DFT results

Task: estimate the PBEsol+D3 result for cubic CsHgCl3 [Pm-3m] (+1.5% uniaxial strain along [110], other dimensions held).
Answer: lowest zone-centre optic mode frequency (negative when imaginary) 42.31 cm⁻¹

Experimentally, InCuO2 (R-3m) has a = 3.29, c = 17.39 Å (3-layer polytype, powder).
Task: estimate the DFT (PBE) result for delafossite InCuO2 [R-3m, no. 166].
Answer: density 6.137 g/cm^3, mean nearest-neighbour (NN) spacing 1.938 angstrom, a-axis lattice constant 3.360 angstrom, c 17.47 angstrom and In-site bond length averaged over the 6 nearest neighbours 2.213 angstrom

Task: estimate the DFT (PBEsol) result for ZnCdLi2P2 [R3m, no. 160] (-1% biaxial strain in the (0001) plane) (remark: doubtful).
Answer: average high-frequency dielectric constant 10.49 and directionally averaged long-wavelength refractive index 3.239

Q: What does SevenNet-l3i5 (machine-learned potential) give for Al2Ga4P3As3 [P3m1, no. 156]?
A: The lowest zone-centre optic mode frequency (negative when imaginary) is 37.72 cm⁻¹.

Q: What does DFT (PBE) give for Zn3MgS2Se2 [Pm, no. 6]?
A: The a-axis lattice constant is 6.929 angstrom, the unit cell dimension b is 3.989 angstrom, the c is 13.06 angstrom, the density is 4.070 g/cm^3, the mean nearest-neighbour (NN) spacing is 2.412 angstrom and the conventional unit-cell parameter β is 90.03 °.

Q: What does optB88-vdW give for a 2D slab of ordered WTe0.5Se1.5?
A: The electron effective mass is 0.40 m_0.

Task: estimate the DFT (PBE) result for a 2D slab of ordered Hf0.5Zr0.5Se2 (+3% biaxial strain in its plane).
Answer: ionisation energy 5.85 eV

Q: What does rev-vdW-DF2 give for Sn4Li2HfCa [P4/mmm, no. 123] (remark: doubtful)?
A: The density of states within about 0.2 eV of the Fermi energy is 0.383 states/eV per atom.

Task: estimate the PBE+U result for K2NaNi2F7 [I4/mmm].
Answer: maximum spin magnetic moment on a single atom 1.820 μ_B

Task: estimate the PBE+D3(BJ) result for PtZrP2Br2 [Pm, no. 6].
Answer: V/N 21.8 Å³ per atom

Task: estimate the DFT (PBE) result for ZrTiSi4 [Amm2] (+1% uniaxial strain along [010]).
Answer: a-axis lattice constant 3.618 angstrom, unit cell dimension b 3.660 angstrom, c 14.19 angstrom, density 4.444 g/cm^3, mean nearest-neighbour (NN) spacing 2.550 angstrom and minimum first-shell distance around Ti 2.629 angstrom

Task: estimate the DFT (PBEsol) result for Mg2SiGeO6 [Cm, no. 8] (+2.25% shear strain between [010] and [100]).
Answer: E_strain 0.323 meV atom⁻¹ and stress in shear 0.485 GPa

Task: estimate the MACE-MPA-0 (machine-learned potential) result for ZnEuS2 [R-3m, no. 166].
Answer: C44 24.25 GPa, Poisson's ratio νH in the Hill approximation 0.391, longitudinal sound velocity vl (polycrystalline) 3.903 km/s, shear sound speed (polycrystalline) 1.649 km/s and Debye temperature ΘD from the average sound velocity 201.4 K

Task: estimate the AM05 result for ordered AlSb0.25P0.75 [P-43m, no. 215] (+2% uniaxial strain along [001], other dimensions held) (remark: without LO-TO splitting).
Answer: maximum zone-center phonon frequency (no LO-TO splitting) 394 cm⁻¹

Q: What does DFT (PBEsol) give for HgPbSSe [P3m1, no. 156]?
A: The orientationally averaged effective hole mass (harmonic average) is 0.713 m_0.

When Rh2S3 (Pbcn) at ambient pressure is measured, the band gap is 0.8 eV (300 K, thermal activation).
Task: estimate the r2SCAN meta-GGA result for Rh2S3 [R-3c, no. 167] (at 6 GPa).
Answer: theoretical direct gap Eg,dir 0.793 eV